| crystal | space group | system | functional | remark | result | expt. |
|---|---|---|---|---|---|---|
| MoCuCo2 | P4/mmm | - | r2SCAN | doubtful: it includes the strain energy of another functional's geometry | formation energy per atom 0.34 eV per atom | - |
| ordered CsPbBr1.5I1.5 | Cmmm | (010) plane strained biaxially by +1.5%, remaining dimensions unchanged | PBE0@PBE | - | calculated smallest valence-to-conduction band gap at the same k-point 2.654 eV | CsPbBr1.5I1.5 (alloy, Pnma): band gap 2.17 eV (film, 295 K, optical absorption) |